Computed values

Crystal  Space group  System  Functional  Remark  Result  measured
Nb2W  P-3m1, trigonal  under biaxial strain of +0.5% in the (0001) plane  PET-OMAD-S (machine-learned potential)  -  lowest optical phonon at the zone centre (negative if imaginary) 125.3 cm⁻¹  -
AlHf4N3  P6_3/mmc, hexagonal  -  r²SCAN  -  volume 13.6 Å³/atom  -
stishovite (SiO2)  P42/mnm  -  HSE  -  computed smallest direct gap 7.090 eV  optical gap 8.75 eV (single crystal, 290 K, optical absorption threshold)
ZrSSe  -  sheet  GGA-PBE  doubtful  ionization energy 5.82 eV  -
FeMnO6Sr2  P4/mmm, tetragonal  -  HSEsol  -  net magnetic moment 0.70 μB/atom  -
LiNi2PbF9  C2/c  -  PBE+U  -  volume 12.5 Å³/atom  -
Ge2Bi4Se3Te5  R3m  -  HSEsol  doubtful: the step to a band edge, which was taken from another method's bands, may not hold here  computed band gap 0.22 eV  -
Ge3SnTe4  C2/m, monoclinic  -0.8% [001] uniaxial strain  GGA-PBE  doubtful: the gap is so narrow that the bands may be crossed or inverted  computed band gap 0.07 eV  -
CsFeMnO4  Cm  -  PBE+U  -  largest spin moment on one atom 4.200 μB  -
HfO4V  P-4m2, tetragonal  -  r²SCAN  doubtful: it includes the strain energy of another functional's geometry  formation energy -2.99 eV/atom  -
MoN5W4  Cm, monoclinic  +1% [100] uniaxial strain  PET-MAD-S 1.6 (machine-learned potential)  -  energy relative to the unstrained cell 1.066 meV/atom; uniaxial stress, positive in tension 3.391 GPa  -
Co3Fe5Pt2  R-3m, rhombohedral  -  EAM (force field)  without LO-TO splitting  highest zone-center phonon frequency 294 cm-1  -
TiSiO4  Cmmm  on the lattice of SnSiO4  GGA-PBEsol  -  mean distance to the nearest neighbour 1.877 Å; mean distance from the Ti site to its 6 nearest neighbours 1.993 Å  -
B2GeO6Pb  R-3, rhombohedral  -  GGA-PBEsol  -  elastic Debye temperature 464.7 K  -
Al3GaN4  P3m1, trigonal  under biaxial strain of +1.5% in the (0001) plane  PW91  -  mean electron effective mass 0.25 m_e  -
Al2PtRh  C2/m, monoclinic  -  GGA-PBEsol  -  density 10.26 g/cm³; mean distance to the nearest neighbour 2.579 Å; lattice constant a 8.120 Å; lattice constant b 2.892 Å; lattice constant c 4.959 Å; β of the conventional cell 101.9 °  -
ZrNb5  P2/m  -0.75% uniaxial strain along [010]  GGA-PBE  -  lattice constant a 2.943 Å; lattice constant b 4.633 Å; lattice constant c 8.262 Å; density 8.193 g/cm³; mean distance to the nearest neighbour 2.839 Å; shortest distance from Zr to its first shell of neighbours 2.943 Å  -
CGe4Si4Zr  R3m, rhombohedral  -  PET-OMat-S (machine-learned potential)  doubtful: it includes the strain energy of another functional's geometry  formation energy 0.23 eV/atom  -
Pb4Se4SnTe  R3m, rhombohedral  under biaxial strain of -2.25% in the (0001) plane  rev-vdW-DF2  -  strain normal to the (0001) plane 2.389 %  -
O7Sn2Sr3  I4/mmm, tetragonal  -  r2SCAN+SOC  -  hole mass (harmonic mean over directions) 1.346 m_e  -
Cr2N5Ti3  C2/m, monoclinic  under biaxial strain of +0.8% in the (010) plane  rVV10  -  computed band gap 0.00 eV  -
AlB2GaN4  P1, triclinic  ordered, space group P1, 58% unlike pairs  GGA-PBEsol  -  mean electron effective mass 0.56 m_e  -
Pb5Se3Te2  C2/m, monoclinic  -  r²SCAN  -  shortest distance from Te to its first shell of neighbours 3.238 Å; longest distance from Te to its first shell of neighbours 3.243 Å  -
ZnGeO3  C2/c  +3.6% uniaxial strain along [001], other dimensions held  mBJ  -  computed band gap 4.05 eV  -
As2Sb2Zn4Zr  P4/mmm, tetragonal  under biaxial strain of -1.5% in the (001) plane  GGA-PBE  -  volume 22.5 Å³/atom  -
Ba3ZrTi2O9  P4mm  -2% biaxial strain in the (001) plane  SCAN  -  energy relative to the unstrained cell 9.731 meV/atom; mean in-plane stress, positive in tension -5.596 GPa  -
BaCa2PbSe  P4/mmm, tetragonal  -  RPBE  -  bulk modulus 25 GPa  -
ZrHfInC  P-6m2  -  PET-OMat-S (machine-learned potential)  -  bulk modulus 117 GPa  -
HfMo2N6W3  C2/m, monoclinic  -  GGA-PBE  -  shortest distance from Mo to its first shell of neighbours 2.169 Å; longest distance from Mo to its first shell of neighbours 2.276 Å  -
AgI2K  P-3m1, trigonal  -  GGA-PBEsol  -  hole mass (harmonic mean over directions) 0.775 m_e  -
rutile O2Sn  -  -  GGA-PBE  without LO-TO splitting  highest zone-center phonon frequency 707 cm-1  highest zone-centre phonon 776 cm⁻¹ (rutile, single crystal, B2g, Raman)
Mo2P4TaW  Pmm2, orthorhombic  -  PET-MAD-S 1.6 (machine-learned potential)  -  volume 14.8 Å³/atom  -